{"compound": "Hf2WIn", "space_group": "P4/mmm", "method": "AM05", "density of states within about 0.2 eV of the Fermi energy [states/eV per atom]": 0.505, "mean Fermi velocity ⟨vF⟩ [10⁵ m/s]": 4.738, "isotropic shear modulus μ (Hill approximation) [GPa]": 67.20, "E_VRH [GPa]": 174.1, "C11 [GPa]": 231.3, "C12 [GPa]": 113.2}
{"compound": "Y2GeO5", "space_group": "Cmc21", "method": "r2SCAN", "static k value": 14}
{"compound": "Zr₄RhCu intermetallic", "space_group": "No. 65", "method": "rev-vdW-DF2", "formation enthalpy [eV/atom]": -0.4}
{"compound": "IrRhZnGa intermetallic", "space_group": "No. 216", "method": "vdW-DF2", "remark": "without LO-TO splitting", "highest Γ-point phonon frequency [cm^-1]": 213}
{"compound": "NaLiHg2I6", "space_group": "Cm", "method": "HSE06", "calculated Eg^dir [eV]": 2.381}
{"compound": "Mg₃BN₃", "space_group": "No. 123", "system": "at 8 GPa", "method": "r2SCAN", "lowest optical phonon frequency at Γ (imaginary shown as negative) [cm^-1]": 150.4, "κl,avg (300 K) [W m-1 K-1]": 27.28, "κL (⊥ c, 300 K) [W m-1 K-1]": 31.88, "κL along the c axis at 300 K [W m-1 K-1]": 18.09, "direction-averaged lattice contribution to the thermal conductivity at 300 K with every element isotopically pure [W m-1 K-1]": 28.53}
{"compound": "cristobalite-type AlPO₄", "space_group": "No. 82", "method": "HSE06", "average volume per atom [Å^3/atom]": 16, "lab value": "AlPO4 (P3121): volume 12.86 Å³/atom (diffraction)"}
{"compound": "ScIrPtSn", "space_group": "I-4m2", "method": "PET-MAD-S 1.6 (machine-learned potential)", "isotropic shear modulus μ (Hill approximation) [GPa]": 64.61, "E_VRH [GPa]": 171.5, "C11 [GPa]": 231.0, "C12 [GPa]": 124.9, "C13 [GPa]": 135.0, "C33 [GPa]": 235.0}
{"compound": "TiSiC₂", "space_group": "No. 160", "system": "-1% biaxial strain in the (0001) plane", "method": "PBEsol", "average volume per atom [Å^3/atom]": 11}
{"compound": "MgScNiCu intermetallic", "space_group": "No. 216", "method": "LDA", "average volume per atom [Å^3/atom]": 14}
{"compound": "potassium aluminum phosphide K₃AlP₂", "space_group": "No. 72", "method": "HSE06", "remark": "without LO-TO splitting", "highest Γ-point phonon frequency [cm^-1]": 376}
{"compound": "Rb₂ZrClI₃Br₂", "space_group": "No. 8", "method": "PBEsol", "calculated Eg^dir [eV]": 1.891}
{"compound": "MgSn₂ intermetallic", "space_group": "No. 155", "method": "PBEsol", "average volume per atom [Å^3/atom]": 25}
{"compound": "α-Ta₂C", "system": "-0.8% biaxial strain in the (11-20) plane", "method": "PBEsol", "average volume per atom [Å^3/atom]": 13, "lab value": "unstrained Ta2C (P-3m1): volume 13.77 Å³/atom (293 K, diffraction)"}
{"compound": "Fr₂MoOI₅", "space_group": "No. 107", "system": "-3% uniaxial strain along [110]", "method": "PBEsol+U+SOC", "remark": "not the ground state", "maximum atom-resolved spin moment [μB]": 1.045, "largest single-atom μ_orb (magnitude) [μB]": 0.121}
{"compound": "Tl2HSBr", "space_group": "P21/m", "method": "LDA", "average volume per atom [Å^3/atom]": 24}
{"compound": "scandium indium aluminum nitride Sc₄InAlN₆", "space_group": "No. 12", "method": "PET-OMat-S (machine-learned potential)", "remark": "without LO-TO splitting", "highest Γ-point phonon frequency [cm^-1]": 618}
{"compound": "GaAlPAs", "space_group": "No. 160", "system": "-1% uniaxial strain along [0001]", "method": "PET-MAD-S 1.6+D3(BJ) (machine-learned potential)", "remark": "without LO-TO splitting", "highest Γ-point phonon frequency [cm^-1]": 435}
{"compound": "Nb₂V₃Fe intermetallic", "space_group": "No. 166", "system": "-3% biaxial strain in the (0001) plane", "method": "PBEsol", "lowest optical phonon frequency at Γ (imaginary shown as negative) [cm^-1]": 168.2}
{"compound": "iron oxide FeO", "space_group": "No. 36", "system": "on the lattice of MnO", "method": "HSE06", "remark": "doubtful: it relaxed to a cell whose proportions differ from the given one's by over 8%", "maximum atom-resolved spin moment [μB]": 3.470, "lab value": "FeO (Fm-3m): ordered moment 4.03 μB (for Fe, for the composition Fe₀.₉₉O, at 8 K, by neutron diffraction, on a powder)"}
{"compound": "KHBr₂", "space_group": "No. 166", "system": "-3.6% uniaxial strain along [1-100]", "method": "HSE06", "average volume per atom [Å^3/atom]": 37}
{"compound": "Ta6MoW3", "space_group": "Amm2", "method": "PBEsol", "average volume per atom [Å^3/atom]": 17}
{"compound": "magnesium nickel silicide MgNi₂Si₂", "space_group": "No. 139", "method": "PET-OMat-S (machine-learned potential)", "bulk modulus K [GPa]": 122}
{"compound": "MgZrCu₄ intermetallic", "space_group": "No. 216", "method": "MS-PBEl", "average volume per atom [Å^3/atom]": 14}